Al4 Cd1 P4 Te1 in R3m, #160, +2% uniaxial deformation along [11-20], cell otherwise fixed / r2SCAN / energy relative to the unstrained cell 3.802 meV/atom / uniaxial stress, positive in tension 2.629 GPa
Cd4 S7 Se1 Zn4 in P3m1, #156 / DD-RSH-CAM / calculated band gap 2.29 eV
C6 Mo1 Si4 Ti1 in Pmm2, #25 / r2SCAN / lowest optical phonon at the zone centre (negative if imaginary) 100.7 cm⁻¹
Al2 Be2 N1 P5 Si2 in P1, #1, -3.6% uniaxial deformation along [100], cell otherwise fixed / r2SCAN (remark: doubtful) / mean electronic relative permittivity 8.685 / long-wavelength refractive index (mean over directions) 2.947
Ni1 Pt1 Si2 in Pmc2$_{1}$, #26 / MACE-MPA-0 (machine-learned potential) / formation energy -0.58 eV/atom
Cs2 I6 Te1 in Fm-3m, #225 / r2SCAN50 / calculated band gap 3.76 eV; vs lab value: optical gap = 1.52 eV (optical)
anatase (TiO$_{2}$), uniaxial strain ε = +0.75% along [100] / r2SCAN / calculated smallest direct gap 2.844 eV; vs lab value: unstrained TiO2 (anatase, I41/amd): smallest direct gap = 3.5 eV
Al2 As4 Ga3 Sb1 in R3m, #160 / PBEsol / volume 23.9 Å³/atom
As1 Cu4 Mg4 P3 in I4mm, #107 / HSE06 / formation energy -0.50 eV/atom
I1 Sb1 Se1 in P6$_{3}$mc, #186 / r2SCAN+D3(BJ) / mean electron effective mass 2.70 m_e
B8 Cd3 Mg1 in P6/mmm, #191 / r2SCAN / volume 10.7 Å³/atom
Au2 Cd1 Ce1 in Fm-3m, #225 / r2SCAN+SOC / net magnetic moment 0.26 μB/atom
Ga1 Ge1 O3 in P-31m, #162, -3.6% uniaxial deformation along [11-20], cell otherwise fixed / LDA / energy relative to the unstrained cell 14.61 meV/atom / uniaxial stress, positive in tension -10.95 GPa
TaNS in C2/m / PBEsol (remark: doubtful: it relaxed to a cell whose proportions differ from the given one's by over 8%) / mean electron effective mass 1.05 m_e
O1 Sc1 Zr3 in Pm-3m, #221 / HSE06 / density of states within about 0.2 eV of the Fermi level 0.793 states/eV per atom / shear modulus (Hill average) 67.15 GPa / Young's modulus (Hill average) 170.3 GPa / elastic constant C11 192.9 GPa / elastic constant C12 87.01 GPa / elastic constant C44 78.74 GPa
Ag1 Bi1 Sr1 in I4$_{1}$md, #109, pressurized to 1 GPa / r2SCAN / density of states within about 0.2 eV of the Fermi level 0.197 states/eV per atom
Cd1 S1 in P4$_{2}$/mnm, #136 / PET-MAD-S 1.6 (machine-learned potential) / volume 26.5 Å³/atom; vs lab value: Cd1 S1 (F-43m): volume = 24.81 Å³/atom (diffraction)
Zr3Si4C7 in R3m / HSE06 / mean electron effective mass 0.56 m_e
Se5 Te1 Ti3 in P31m, #157 / rVV10 / bulk modulus 36 GPa
Al1 N4 Sc3 in Pm-3m, #221, (001)-plane biaxial strain: +4.5% / PBEsol / energy relative to the unstrained cell 52.18 meV/atom / mean in-plane stress, positive in tension 16.00 GPa
Pt3 Si1 in I4/mcm, #140 / r2SCAN+SOC / volume 14.7 Å³/atom
As3 Ga3 In1 N1 in Amm2, #38 / GFN1-xTB (tight binding) (remark: without LO-TO splitting) / highest zone-center phonon frequency 297 cm-1
Br6 F3 La1 Lu1 Y1 in Cm, #8 / r2SCAN+D3(BJ) / formation energy -3.03 eV/atom
Se1 Te3 Zn4 in Amm2, #38 / PET-OMAD-S (machine-learned potential) / lowest optical phonon at the zone centre (negative if imaginary) 14.61 cm⁻¹
NaCl-type CuO / r2SCAN+D3(BJ) / volume 9.1 Å³/atom; vs lab value: CuO (C2/c): volume = 10.13 Å³/atom (diffraction)
Ag1 Br4 Cs5 in I4/mmm, #139 / PET-MAD-S 1.6 (machine-learned potential) / formation energy -1.67 eV/atom
CaAs2O6 in P-31m / GW (G₀W₀@r2SCAN) / calculated smallest direct gap 6.872 eV
Cd1 Li2 Te4 Th1 in P2/m, #10 / PET-MAD-S 1.6 (machine-learned potential) / formation energy -1.07 eV/atom
AgPt in P4/nmm, on the lattice of RuPt / SOGGA / resistivity times mean free path, ρλ (along c) 14.98 10⁻¹⁶ Ω m²
zinc-blende CdO, pressurized to 3 GPa / r2SCAN / volume 16.1 Å³/atom; vs lab value: CdO (Fm-3m) at ambient pressure: volume = 12.94 Å³/atom (diffraction)
Ba2 Cu2 Hf1 S1 Se4 in Cm, #8 / HISS / volume 24.8 Å³/atom
Ag1 Au2 In1 Sr2 in P1, #1 / HSE06 / volume 26.4 Å³/atom